According to DFT-r2SCAN, BGa (space group Fmmm) has a density of 5.64 g/cm³, an energy above competing phases of 337 meV/atom, a cohesive energy of 4.18 eV/atom and a states at Fermi level of 0.20 per eV per atom. According to r2SCAN+rVV10, AsF₈Sc (space group P2₁/c) has a volume of 14.0 Å³ per atom. According to DFT-PBEsol, the (011̄2) Mg₅Nb₃O₁₂ surface (space group R3c) has a surface energy of 1.15 J/m². According to DFT-r2SCAN, GaN₃Sc₂ (space group Pnma) has a density of 4.09 g/cm³, an energy above competing phases of 385 meV/atom and a cohesive energy of 5.50 eV/atom. At the r2SCAN+U level, Fe₃GaK₄O₈ (space group Cc) shows a calculated least direct gap of 3.20 eV. At the DFT-r2SCAN level, GeN₂Zn₂ (space group I4₁/amd) shows a formation energy of 0.01 eV per atom. At the rev-vdW-DF2 level, AcInTe₂ (space group I4₁/amd) shows a density of 6.49 g/cm³ and an energy above competing phases of 80 meV/atom. At the r2SCAN+rVV10 level, BeGe₂P₂ (space group P3̄m1) shows a volume of 18.5 Å³ per atom. At the DFT-r2SCAN level, S₄Sc₃ (space group Fd3̄m) (remark: the magnetic order is undecided) shows a net magnetic moment of 0.06 μB per atom. According to DFT-r2SCAN, InN₃Ti₄ (space group R3̄m) has a shear modulus of 125 GPa and a Young's modulus of 311 GPa. At the DFT-r2SCAN level, K3OsNb2O9 (space group P4/mmm) shows a net magnetic moment of 0.00 μB per atom. According to DFT-r2SCAN, Fe₂HfPd₃Sn₄Ti₃ (space group P4₂mc) has a calculated band gap of 0.00 eV. According to DFT-PBEsol, Co₆Cu₂In₅Ni₂Ti₅ (space group I4̄m2) has a bulk modulus of 164 GPa. According to DFT-HSE06, HgK₄P₂ (space group R3̄m) has a calculated least direct gap of 1.77 eV and a calculated band gap with spin-orbit coupling of 1.70 eV. According to DFT-HSE06, O₂Zr (space group Pa3̄) has a calculated band gap of 4.90 eV. When O2Zr (P21/c) is measured, the band gap is 5.5 eV. According to r2SCAN+rVV10, Y2Rh3AuHg2 (space group P-4m2) has a net magnetic moment of 0.00 μB per atom. According to derived from the RPA on formation and cohesion (on r2SCAN's orbitals), LaY2H6 (space group Immm) has a formation energy per H atom by the RPA of -1.07 eV. According to DFT-HSE06, ZrSn2O4 (space group C2/m) has a calculated band gap of 2.18 eV. At the PBEsol+DMFT at 600 K with a fixed double counting, paramagnetic level, La2FeTiPN3 (space group P4/nmm) (double counting: fixed, bands: pbesol, kelvin: 600) shows a paramagnet's gap by DMFT of 0.0 eV, a mass enhancement by DMFT of 1.68, an electronic heat capacity coefficient γ by DMFT, per formula unit of 10.9 mJ/(mol K²), a paramagnet's largest lasting local moment along one axis by DMFT of 0.64 μB and a largest instantaneous local moment along one axis by DMFT of 1.93 μB. At the r2SCAN+rVV10 level, AlCrFO₄ (space group P4₁22) shows a density of 3.17 g/cm³, an energy above competing phases of 14 meV/atom and a cohesive energy of 5.33 eV/atom. According to DFT-r2SCAN, the (100) AgBI₄ surface (space group I4̄) has an ionization potential of 6.27 eV. At the r2SCAN+rVV10 level, InScTe₂ (space group R3̄m) shows a volume of 30.1 Å³ per atom. According to PBEsol+DMFT at 600 K with a fixed double counting, VMoAlGe3 (space group C2) (double counting: fixed, bands: pbesol, kelvin: 600) has a magnetic ions' share of the states at the poorer edge of the gap by DMFT, taken as 0 if there is no gap or a wide band sets it of 0.00 %. According to DFT-r2SCAN, Ba2AgC (space group P-1) has a formation energy of -0.13 eV per atom. According to DFT-r2SCAN, tetragonal CaO₃Si perovskite (space group I4/mcm) has a net magnetic moment of 0.00 μB per atom. At the DFT-HSE06 level, P2Se3 (space group P21/c) shows a calculated band gap of 2.48 eV. According to DFT-r2SCAN, O₅SSr₂ (space group C2/m) has a calculated band gap of 3.56 eV. According to phonons alone in PBEsol, with the spins held in order, at 300 K, B₂Fe₈LuSc (space group P6/mmm) has a phonon-limited resistivity at 300 K of 33.51 μΩ cm and a phonon-limited mean free path of electrons at 300 K of 4.8 nm. At the DFT-HSE06 level, P₂S₆Sn (space group R3) shows a calculated band gap of 2.15 eV. Experimentally, it has a band gap of 2.3 eV (layered rhombohedral R3, single crystal, UV-Vis-NIR transmission). At the DFT-r2SCAN level, Ir₈Ni₈Sc₆Si₇ (space group Fm3̄m) shows a bulk modulus of 198 GPa. At the DFT-r2SCAN level, FeRu2B (space group P-6m2) shows a density of 9.59 g/cm³, a cohesive energy of 5.92 eV/atom and a states at Fermi level of 0.53 per eV per atom. According to r2SCAN+DMFT at 600 K with a fixed double counting, paramagnetic, C₂CrGaMnNb (space group P6̄m2) (double counting: fixed, bands: r2scan, kelvin: 600) has a paramagnet's gap by DMFT of 0.0 eV, a paramagnet's largest lasting local moment along one axis by DMFT of 0.80 μB and a largest instantaneous local moment along one axis by DMFT of 2.08 μB.